## KI [Fm-3m]
r²SCAN results
average volume per atom: 44.6 Å^3/atom
expt.: volume 43.78 Å³/atom (diffraction)

## BaZnO2 [P3121]
rigid-ion Morse (force field) results
average volume per atom: 17.1 Å^3/atom
expt.: volume 16.84 Å³/atom (diffraction)

## rock-salt HgTe, at 0.5 GPa
WC results
calculated energy gap: 0.00 eV
expt.: HgTe (zincblende, F-43m) at ambient pressure: band gap 0.0 eV (298 K, zero-gap, direct)

## ordered Ga0.75Al0.25P0.5As0.5 [Cm], -1.5% uniaxial strain along [001]
GGA-PBE results
remark: without LO-TO splitting
highest Γ-point phonon frequency: 416 cm-1

## ZrGeSi [C2/c], -3.6% uniaxial strain along [001]
GGA-PBEsol results
density of states within about 0.2 eV of the Fermi energy: 0.313 states/eV per atom
E_strain: 21.00 meV/atom
uniaxial stress σ (positive in tension): -10.96 GPa

## AlN [P63/mmc]
PET-OMat-S+D3(BJ) (machine-learned potential) results
average volume per atom: 8.4 Å^3/atom
expt.: AlN (P63mc): volume 10.43 Å³/atom (diffraction)

## ordered GeS0.75Se1.25 [C2], +2% biaxial strain in the (001) plane
DFT-LDA results
calculated lowest direct bandgap: 1.683 eV

## Ga5AlAs6 [P3m1]
PET-OMat-S (machine-learned potential) results
B0: 60 GPa

## ceria (CeO2) [Fm-3m], +2% biaxial strain in the (111) plane, other dimensions held
GGA-PBEsol results
ε(0): 32.8
expt.: unstrained CeO2 (Fm-3m): static permittivity 26 (bulk)

## VSn2Se6 [P-3m1]
GGA-PBEsol results
remark: doubtful: it includes the strain energy of another functional's geometry
formation energy from the elements: -0.40 eV per atom

## cubic SrTiO3 [Pm-3m], +2% uniaxial strain along [001], other dimensions held
GGA-PBE results
remark: without LO-TO splitting
highest Γ-point phonon frequency: 500 cm-1
expt.: unstrained SrTiO3 (cubic perovskite, Pm-3m): highest zone-centre phonon 544 cm⁻¹ (single crystal, 300 K, infrared ellipsometry)

## CrMoN2 [P-3m1], on the lattice of NbMoN2
GGA-PBEsol results
magnetization M: 0.26 Bohr magnetons per atom

## Ta3Ru3P2 [Pm]
r²SCAN results
density of states within about 0.2 eV of the Fermi energy: 0.382 states/eV per atom

## Ni3WO6 [R3]
PBE+U results
lattice parameter a: 5.140 angstrom
lattice parameter c: 14.03 angstrom

## SnMoS4 [Cm]
r²SCAN+rVV10 results
remark: doubtful: it includes the strain energy of another functional's geometry
formation energy from the elements: -0.46 eV per atom

## InGa2SbBi2 [P3m1], -0.75% biaxial strain in the (0001) plane
r²SCAN results
average volume per atom: 32.8 Å^3/atom